Computed values

In the lab, ZrPtSi (Pnma) shows a = 6.597, b = 3.902, c = 7.54 Å (powder XRD, on the paper's own axes).
Q: What does r2SCAN meta-GGA give for ZrPtSi [Pnma] (+1% uniaxial strain along [001])?
A: The lattice parameter a is 6.616 Å, the b is 3.899 Å, the length of lattice vector c is 7.640 Å, the volumetric mass density is 10.60 g/cm³, the mean nearest-neighbour (NN) spacing is 2.581 Å and the minimum first-shell distance around Pt is 2.490 Å.

Task: estimate the r2SCAN meta-GGA result for Rh4Zn3Sn [I4/mmm].
Answer: lattice parameter a 4.312 Å, length of lattice vector c 12.12 Å, volumetric mass density 10.71 g/cm³ and mean nearest-neighbour (NN) spacing 2.604 Å

Task: estimate the r2SCAN+D3(BJ) result for CuAgN2C2O2 [P-1].
Answer: lattice parameter a 3.954 Å, b 5.420 Å, length of lattice vector c 5.543 Å, volumetric mass density 3.822 g/cm³ and mean nearest-neighbour (NN) spacing 1.417 Å

Task: estimate the DFT (PBEsol) result for Mn5Ga [Cmmm].
Answer: lattice parameter a 3.817 Å, b 9.155 Å, length of lattice vector c 3.816 Å, volumetric mass density 8.579 g/cm³, mean nearest-neighbour (NN) spacing 2.384 Å and minimum first-shell distance around Ga 2.507 Å

Task: estimate the r2SCAN+D3(BJ) result for C10H4N2S2 [P-1] (at 4 GPa).
Answer: lattice parameter a 3.457 Å, b 7.155 Å, length of lattice vector c 7.667 Å, volumetric mass density 1.918 g/cm³, mean nearest-neighbour (NN) spacing 1.234 Å and minimum first-shell distance around H 1.077 Å

Task: estimate the r2SCAN meta-GGA result for PdAuAg2Sn6 [P2].
Answer: lattice parameter a 5.960 Å, b 6.527 Å, length of lattice vector c 6.639 Å, volumetric mass density 8.719 g/cm³, mean nearest-neighbour (NN) spacing 2.776 Å and β (conventional cell) 114.8 degrees

Task: estimate the r2SCAN meta-GGA result for Ba3Zn2Sn4 [C2/m] (-1% biaxial strain in the (001) plane).
Answer: lattice parameter a 12.99 Å, b 4.673 Å, length of lattice vector c 9.653 Å, volumetric mass density 5.799 g/cm³, mean nearest-neighbour (NN) spacing 2.955 Å and minimum first-shell distance around Sn 2.622 Å

Task: estimate the HSE06+D3 result for C3H3N7O3 [P-1].
Answer: lattice parameter a 5.099 Å, b 7.761 Å, length of lattice vector c 9.415 Å, volumetric mass density 1.744 g/cm³, mean nearest-neighbour (NN) spacing 1.192 Å and minimum first-shell distance around H 1.026 Å

Task: estimate the DFT (PBEsol) result for Ag2MnGeS4 [I-4] (spins parallel).
Answer: lattice parameter a 5.615 Å, length of lattice vector c 10.72 Å, volumetric mass density 4.632 g/cm³ and mean nearest-neighbour (NN) spacing 2.321 Å

Q: What does HSE06 hybrid DFT give for ZnMn2TiO6 [R3]?
A: The lattice parameter a is 5.027 Å, the length of lattice vector c is 14.07 Å, the volumetric mass density is 5.162 g/cm³, the mean nearest-neighbour (NN) spacing is 1.912 Å, the minimum first-shell distance around Mn is 1.877 Å and the longest Mn–neighbour distance in the first coordination sphere is 2.269 Å.

Q: What does r2SCAN meta-GGA give for Mg2Sn2PAs3 [P1]?
A: The lattice parameter a is 6.022 Å, the b is 6.059 Å, the length of lattice vector c is 7.276 Å, the volumetric mass density is 4.178 g/cm³ and the mean nearest-neighbour (NN) spacing is 2.567 Å.

Task: estimate the HSE06 hybrid DFT result for Cd4SeSPo2 [C2].
Answer: lattice parameter a 9.044 Å, b 12.66 Å, length of lattice vector c 6.395 Å, volumetric mass density 6.280 g/cm³ and mean nearest-neighbour (NN) spacing 2.670 Å

Q: What does DFT (PBEsol) give for Ru3Co2 [I4/mmm] (-1.2% uniaxial strain along [001])?
A: The lattice parameter a is 2.626 Å, the length of lattice vector c is 17.58 Å, the volumetric mass density is 11.53 g/cm³, the mean nearest-neighbour (NN) spacing is 2.507 Å, the minimum first-shell distance around Co is 2.424 Å and the longest Co–neighbour distance in the first coordination sphere is 2.626 Å.

Task: estimate the HSE06 hybrid DFT result for Pb2CdSnTe4 [R3m] (-0.5% uniaxial strain along [0001]).
Answer: lattice parameter a 4.516 Å, length of lattice vector c 43.65 Å, volumetric mass density 7.469 g/cm³ and average transverse strain 0.165 %

Task: estimate the r2SCAN meta-GGA result for W2GeSi3 [Cm].
Answer: lattice parameter a 8.533 Å, b 3.241 Å, length of lattice vector c 6.487 Å, volumetric mass density 10.50 g/cm³, mean nearest-neighbour (NN) spacing 2.599 Å and β (conventional cell) 112.3 degrees

Experiment gives Ba2MnMoO6 (Fm-3m) a = 8.168 Å (diffraction).
Q: What does r2SCAN meta-GGA give for double perovskite Ba2MnMoO6?
A: The lattice parameter a is 8.187 Å, the volumetric mass density is 6.313 g/cm³ and the mean nearest-neighbour (NN) spacing is 2.147 Å.

Task: estimate the r2SCAN meta-GGA result for Mg4Ag2Au4InHg [P2/m].
Answer: lattice parameter a 5.782 Å, b 4.683 Å, length of lattice vector c 8.113 Å, volumetric mass density 10.71 g/cm³, mean nearest-neighbour (NN) spacing 2.778 Å and β (conventional cell) 90.47 degrees

Q: What does r2SCAN meta-GGA give for Cd4PbTe5 [R-3m]?
A: The lattice parameter a is 4.356 Å, the length of lattice vector c is 53.51 Å, the volumetric mass density is 7.334 g/cm³, the mean nearest-neighbour (NN) spacing is 3.059 Å, the minimum first-shell distance around Cd is 3.031 Å and the longest Cd–neighbour distance in the first coordination sphere is 3.075 Å.

Q: What does HSE06+D3 give for GeIBr2 [C2/m] (at 2 GPa)?
A: The lattice parameter a is 6.744 Å, the b is 11.21 Å, the length of lattice vector c is 7.588 Å, the volumetric mass density is 4.429 g/cm³, the mean nearest-neighbour (NN) spacing is 2.333 Å and the minimum first-shell distance around Ge is 2.286 Å.

When CsGeTaS5 (P-1) is measured, a = 7.012, b = 7.202, c = 9.267 Å (cell quoted from ICSD entry 417875, on the paper's own axes). When unstrained CsGeTaS5 (triclinic, P-1) is measured, the density is 4.363 g/cm³ (calculated from X-ray cell).
Task: estimate the r2SCAN meta-GGA result for CsGeTaS5 [P-1] (+2.4% biaxial strain in the (001) plane).
Answer: lattice parameter a 7.257 Å, b 7.651 Å, length of lattice vector c 9.283 Å, volumetric mass density 4.009 g/cm³, mean nearest-neighbour (NN) spacing 2.417 Å and minimum first-shell distance around Ta 2.296 Å

Task: estimate the r2SCAN meta-GGA result for LiGaPb2O6 [P-31m].
Answer: lattice parameter a 5.387 Å, length of lattice vector c 4.701 Å, volumetric mass density 8.252 g/cm³ and mean nearest-neighbour (NN) spacing 2.054 Å

Q: What does r2SCAN meta-GGA give for V2PdSi2 [P4/mbm] (-1.5% biaxial strain in the (001) plane)?
A: The lattice parameter a is 6.163 Å, the length of lattice vector c is 3.471 Å, the volumetric mass density is 6.662 g/cm³, the mean nearest-neighbour (NN) spacing is 2.386 Å, the minimum first-shell distance around Pd is 2.411 Å and the longest Pd–neighbour distance in the first coordination sphere is 2.411 Å.

Task: estimate the r2SCAN meta-GGA result for CsPtF6 [R-3m] (-2% uniaxial strain along [1-100]).
Answer: lattice parameter a 7.868 Å, length of lattice vector c 7.915 Å, volumetric mass density 5.137 g/cm³, mean nearest-neighbour (NN) spacing 2.045 Å and average transverse strain 0.469 %

Task: estimate the r2SCAN meta-GGA result for AgAlGeO4 [I-4] (+2.4% biaxial strain in the (001) plane).
Answer: lattice parameter a 5.209 Å, length of lattice vector c 22.45 Å, volumetric mass density 4.439 g/cm³, mean nearest-neighbour (NN) spacing 1.828 Å, minimum first-shell distance around Al 1.742 Å and longest Al–neighbour distance in the first coordination sphere 1.790 Å